Computed values

Calculations on Zn$_2$AgBiO$_4$ (zinc silver bismuth oxide) (Pmc2$_1$) (+4.5% biaxial strain parallel to (001)) with PBE+D3 yield a calculated band gap of 0.00 eV. Calculations on In$_4$GaAlN$_6$ (indium gallium aluminum nitride) (Cm) (uniaxial [001] strain of +2%, laterally clamped) with DFT (PBEsol) yield a calculated band gap of 0.28 eV. Calculations on GaAl$_2$BN$_4$ (P3m1) with DFT-LDA yield a calculated band gap of 3.46 eV. With DFT (PBE), we obtain for ordered Sn$_{1.5}$Ge$_{0.5}$SiN$_4$ (Pm) a calculated band gap of 1.46 eV. With DFT (PBE), we obtain for ilmenite CdSnO$_3$ a calculated band gap of 1.14 eV. Experimentally, it has a band gap of 3.07 eV (ilmenite). Calculations on ordered GaTe$_{0.25}$Se$_{0.5}$S$_{0.25}$ (P3m1) with HSE06@PBE yield a calculated band gap of 1.21 eV. With DFT (r2SCAN), we obtain for LaYGa$_2$O$_6$ (lanthanum yttrium gallium oxide) (P4/mmm) (under an applied pressure of 6 GPa) a calculated band gap of 3.61 eV. Calculations on wurtzite MgTe with HSE03 yield a calculated band gap of 3.08 eV. Measurements on MgTe (P63mc) find a band gap of 3.49 eV (β, wurtzite, direct). With HSE06@PBE, we obtain for Al3BN4 (Pm) (at 2 GPa) a calculated band gap of 5.60 eV. Calculations on Li$_2$O (lithium oxide) (Fm-3m) (-1% biaxial strain parallel to (111)) with HSE06@PBE yield a calculated band gap of 6.69 eV. Measurements on unstrained Li2O (Fm-3m) find a band gap of 8.0 eV. With PBE0@PBE, we obtain for cubic perovskite NaTaO$_3$ a calculated band gap of 4.81 eV. Experimentally, NaTaO3 (perovskite, Pnma) has a band gap of 4.0 eV (approximate). Calculations on a two-dimensional (2D) nanosheet of SnMgO$_2$ (tin magnesium oxide) (strained +2% along both in-plane axes) with DFT-LDA (remark: doubtful: it relaxed to a cell whose proportions differ from the given one's by over 8%) yield a calculated band gap of 2.05 eV. Calculations on ZnGeN$_2$ (R3m) with revPBE+D3(BJ) yield a calculated band gap of 0.00 eV. When ZnGeN2 (Pna21) is measured, the band gap is 3.4 eV (vapor-liquid-solid grown, photoluminescence). Calculations on the Co-Pt-Al compound Co$_2$PtAl (Pmmm) with r2SCAN+rVV10 yield a calculated band gap of 0.00 eV. With LAK, we obtain for NbWAl10 (P312) (+3% biaxial strain in the (0001) plane, other dimensions held) a calculated band gap of 0.00 eV. With DFT-LDA, we obtain for YNbO$_4$ (yttrium niobium oxide) (I-4m2) a calculated band gap of 1.87 eV. In experiments on YNbO4 (monoclinic fergusonite, C2/c), the band gap is 4.56 eV (powder, 300 K, diffuse reflectance). Calculations on L12 Pt3Ag (Pm-3m) with DFT-LDA yield a calculated band gap of 0.00 eV. Calculations on MgNi2P (Pnma) (+1% uniaxial strain along [001]) with DFT (PBEsol) yield a calculated band gap of 0.00 eV. With PBE0@PBE, we obtain for ordered Ga$_{0.8}$Al$_{0.2}$As (Cm) ([010] axis strained uniaxially by +1%) a calculated band gap of 1.58 eV. As measured, Ga0.8Al0.2As (alloy, F-43m) has a band gap of 1.7 eV (film, host layers of quantum well solar cell). With PBE0@PBE, we obtain for hexagonal YAlO3 (P63/mmc) a calculated band gap of 6.14 eV. With BLYP, we obtain for CoVSe$_4$ (cobalt vanadium selenide) (Cmmm) (under an applied pressure of 5 GPa) a calculated band gap of 0.00 eV. With r2SCAN+D3(BJ), we obtain for ordered Sb$_2$Se$_{1.5}$Te$_{1.5}$ (Pmn2$_1$) (-1% biaxial strain parallel to (010)) a calculated band gap of 0.40 eV. Experimentally, unstrained Sb2Se1.5Te1.5 (alloy) has an optical gap of 0.09 eV (optical properties). Calculations on cubic CaSnO$_3$ (under an applied pressure of 10 GPa) with GW (G0W0@PBE) yield a calculated band gap of 4.24 eV. As measured, CaSnO3 (Pnma) at ambient pressure has an optical gap of 4.44 eV (at an unstated temperature). With HSE03, we obtain for a two-dimensional (2D) nanosheet of MoSnSe$_4$ (molybdenum tin selenide) a calculated band gap of 0.00 eV. Calculations on the Mg-Ag compound MgAg (R-3m) (-1.5% biaxial strain parallel to (0001)) with DFT-LDA yield a calculated band gap of 0.00 eV. Experimentally, unstrained MgAg (Pm-3m) has a band gap of 0 eV (metallic, no gap). Calculations on cubic BaTiO$_3$ (Pm-3m) (+0.75% biaxial strain parallel to (001)) with GW (G0W0@LDA) yield a calculated band gap of 3.06 eV. Measurements on unstrained BaTiO3 (Pm-3m) find a band gap of 3.41 eV (thermal gap from high-temperature equilibrium conductivity (above 600 C), conductivity minimum vs PO2). With DFT (r2SCAN), we obtain for PbBi2RuO6 (Pmm2) a calculated band gap of 0.00 eV. Calculations on HfSnO$_4$ (hafnium tin oxide) (Cmmm) (uniaxial [010] strain of +2%, laterally clamped) with rSCAN yield a calculated band gap of 2.91 eV. Calculations on the Mo-Ru compound MoRu (P4/mmm) with DFT (PBEsol) yield a calculated band gap of 0.00 eV. Measurements on Mo0.5Ru0.5 (alloy) find a band gap of 0 eV (a metal, no gap). Calculations on LiMo3S6 (P-3m1) (at 1.5 GPa) with DFT (PBEsol) yield a calculated band gap of 0.00 eV. With HSE06@PBE, we obtain for ε-MoO$_3$ a calculated band gap of 3.45 eV. In experiments on MoO3 (Pnma), the band gap is 2.8 eV (powder, diffuse reflectance). With DFT (PBEsol), we obtain for AgAlSb$_4$O$_{12}$ (P2/m) (under +4.5% shear between [100] and [010]) a calculated band gap of 0.00 eV.